Calculated properties

Task: estimate the DFT-PBEsol result for TaVIr2O8 (space group Immm, #71) (-1% biaxial strain in the (001) plane) (remark: without LO-TO splitting).
Answer: top zone-centre optical mode 830 cm⁻¹

Task: estimate the PET-MAD-S 1.6 (machine-learned potential) result for TaNbN2 (space group Pmm2) (remark: without LO-TO splitting).
Answer: top zone-centre optical mode 620 cm⁻¹

Task: estimate the DFT-r2SCAN result for ordered Ba0.5Ca0.5GeO3 (space group Fm-3m, #225) (remark: without LO-TO splitting).
Answer: top zone-centre optical mode 778 cm⁻¹

Task: estimate the DFT-PBEsol result for GaAl2B2N5 (space group Imm2, #44) (remark: without LO-TO splitting).
Answer: top zone-centre optical mode 1028 cm⁻¹

Task: estimate the DFT-r2SCAN result for HfAu2 (space group I4/mmm) (remark: without LO-TO splitting).
Answer: top zone-centre optical mode 145 cm⁻¹

Q: What does DFT-r2SCAN give for Ni6In5Sn (space group R32) (+1.5% shear strain between [0001] and [1-100]) (remark: without LO-TO splitting)?
A: The top zone-centre optical mode is 228 cm⁻¹.

Task: estimate the DFT-r2SCAN result for MgCdZnMoO6 (space group R3, #146) (remark: without LO-TO splitting).
Answer: top zone-centre optical mode 801 cm⁻¹

Task: estimate the SevenNet-l3i5 (machine-learned potential) result for HfSn2GeO8 (space group Cmm2, #35) (remark: without LO-TO splitting).
Answer: top zone-centre optical mode 753 cm⁻¹

Task: estimate the DFT-PBEsol result for ordered BaSn0.5Ge0.5 (space group Amm2, #38) (+0.75% biaxial strain in the (001) plane) (remark: without LO-TO splitting).
Answer: top zone-centre optical mode 163 cm⁻¹

Task: estimate the DFT-PBEsol result for NbMo2 (space group Fd-3m) (remark: without LO-TO splitting).
Answer: top zone-centre optical mode 366 cm⁻¹

Q: What does DFT-r2SCAN give for NaC2S2 (space group C2/m, #12) (remark: without LO-TO splitting)?
A: The top zone-centre optical mode is 1478 cm⁻¹.

Task: estimate the DFT (LDA) result for Hf2MoAg (space group Fm-3m, #225) (remark: without LO-TO splitting).
Answer: top zone-centre optical mode 181 cm⁻¹

Task: estimate the DFT (LDA) result for Al3BN2P2 (space group P-4m2, #115) (+1.6% biaxial strain in the (001) plane) (remark: without LO-TO splitting).
Answer: top zone-centre optical mode 717 cm⁻¹

Q: What does MACE-MPA-0 (machine-learned potential) give for rutile germania (+4.5% shear strain between [001] and [100]) (remark: without LO-TO splitting)?
A: The top zone-centre optical mode is 777 cm⁻¹.
Measurements on unstrained GeO2 (rutile-type, P42/mnm) find a highest zone-centre phonon of 873 cm⁻¹ (300 K, micro-Raman spectroscopy).

Task: estimate the DFT-PBEsol result for HgZn4SSe4 (space group R3m) (+1% biaxial strain in the (10-10) plane, other dimensions held) (remark: without LO-TO splitting).
Answer: top zone-centre optical mode 305 cm⁻¹

Q: What does DFT-r2SCAN give for Cs2PbBr2At2 (space group I4/mmm, #139) (at 1.5 GPa) (remark: without LO-TO splitting)?
A: The top zone-centre optical mode is 125 cm⁻¹.

Q: What does rVV10 give for TaWSe2Te2 (space group P3m1, #156) (+0.5% biaxial strain in the (0001) plane) (remark: without LO-TO splitting)?
A: The top zone-centre optical mode is 253 cm⁻¹.

Q: What does PBEsol+D3(BJ) give for wurtzite MgSe (space group P63mc) (+2% biaxial strain in the (0001) plane, other dimensions held) (remark: without LO-TO splitting)?
A: The top zone-centre optical mode is 283 cm⁻¹.

Task: estimate the DFT-PBEsol result for YAgSeTe (space group R-3m, #166) (remark: without LO-TO splitting).
Answer: top zone-centre optical mode 199 cm⁻¹

Q: What does DFT (LDA) give for Rh2ZnAl (space group Fm-3m, #225) (+1% uniaxial strain along [001]) (remark: without LO-TO splitting)?
A: The top zone-centre optical mode is 323 cm⁻¹.

Task: estimate the DFT-HSE06 result for YInCu (space group I4mm) (remark: without LO-TO splitting).
Answer: top zone-centre optical mode 147 cm⁻¹

Task: estimate the N12 result for HfNbSn (space group I4/mmm, #139) (remark: without LO-TO splitting).
Answer: top zone-centre optical mode 251 cm⁻¹

Q: What does DFT-r2SCAN give for Zr2MoAu (space group Fm-3m, #225) (remark: without LO-TO splitting)?
A: The top zone-centre optical mode is 189 cm⁻¹.

Task: estimate the PET-OMAD-S (machine-learned potential) result for Y3Sc2InN6 (space group Cmmm, #65) (remark: without LO-TO splitting).
Answer: top zone-centre optical mode 552 cm⁻¹

Q: What does PET-OMat-S (machine-learned potential) give for Pd2Cd5Au (space group Cmmm) (remark: doubtful: it relaxed to a cell whose proportions differ from the given one's by over 8%; without LO-TO splitting)?
A: The top zone-centre optical mode is 165 cm⁻¹.

Q: What does DFT-r2SCAN give for Ag2CdVTe4 (space group I-42m) (-1.5% uniaxial strain along [001], other dimensions held) (remark: without LO-TO splitting)?
A: The top zone-centre optical mode is 267 cm⁻¹.

Q: What does DFT-r2SCAN give for PdNi2Zn (space group P4/mmm, #123) (remark: without LO-TO splitting)?
A: The top zone-centre optical mode is 256 cm⁻¹.

Q: What does PET-OMat-S (machine-learned potential) give for Ag2HgGeTe4 (space group I-42m) (remark: without LO-TO splitting)?
A: The top zone-centre optical mode is 203 cm⁻¹.

Q: What does DFT-PBEsol give for Y6WO12 (space group R-3, #148) (-1.2% uniaxial strain along [0001]) (remark: without LO-TO splitting)?
A: The top zone-centre optical mode is 792 cm⁻¹.

Task: estimate the PET-OMat-S (machine-learned potential) result for AuInTe4 (space group C2/m, #12) (-3% biaxial strain in the (001) plane) (remark: without LO-TO splitting).
Answer: top zone-centre optical mode 164 cm⁻¹

Task: estimate the SOGGA11 result for SrW2Si2C (space group P4/mmm, #123) (remark: without LO-TO splitting).
Answer: top zone-centre optical mode 602 cm⁻¹

Q: What does DFT-HSE06 give for L12 Pt3Ge (remark: without LO-TO splitting)?
A: The top zone-centre optical mode is 185 cm⁻¹.